First-principles data

Ta2Nb2VC5 in R3m, +1.5% biaxial strain in the (0001) plane / LAK / average DOS within approximately ±0.2 eV of the Fermi level: 0.357 states/eV per atom
MgTa2O6 in P42/mnm, +1.5% uniaxial strain along [110] / r²SCAN / conduction-band effective mass: 1.64 m_e
AgLi₂F₃ in P-3m1 / LDA / conduction-band effective mass: 1.05 m_e
Pd₂SrSi₂ in P4/nmm / optB86b-vdW / average DOS within approximately ±0.2 eV of the Fermi level: 0.470 states/eV per atom
Ni₁₂Fe₃Mn in P4/mmm / r²SCAN / cell volume per atom: 11 Å^3/atom
orthorhombic tritantalum pentanitride / PBEsol / cell volume per atom: 13 Å^3/atom [experiment: volume 12.73 Å³/atom (diffraction)]
SnCoRu₂ in F-43m / r²SCAN (remark: doubtful) / cell volume per atom: 15 Å^3/atom
TaNbPt in Fmmm / HSEsol / cell volume per atom: 17 Å^3/atom
wurtzite indium monoarsenide in P6₃mc, +1.6% (10-10) biaxial strain / r²SCAN / length of lattice vector c: 7.197 angstrom / theoretical density: 5.415 g/cc / average nearest-neighbor distance: 2.650 angstrom / smallest first-neighbour distance of arsenic: 2.650 angstrom / d_max from As to its first coordination shell: 2.680 angstrom / lattice strain Δd/d0 of the (10-10) planes: -1.114 % [experiment: InAs (P63mc): a = 4.274, c = 7.025 Å (nanostructure, X-ray diffraction); unstrained InAs (F-43m): density 5.66 g/cm³ (300 K)]
AlCa₂Ba in Cmcm / r²SCAN / formation energy: -0.1 eV/atom
FeCo7 in Cmmm / PBEsol / formation energy: 0.0 eV/atom
GaCo₃ in Pm-3m, +1% (001) biaxial strain / WC / average DOS within approximately ±0.2 eV of the Fermi level: 1.605 states/eV per atom / Fermi-surface average of vF: 1.479 10⁵ m/s / DOS spin polarization near EF: -82.31 % / maximum local spin moment: 1.400 μB / magneto-crystalline anisotropy energy per atom (positive values indicate an easy axis): 0.000 meV atom⁻¹ / magnetocrystalline anisotropy energy density (positive for an easy axis): -0.006 MJ/m³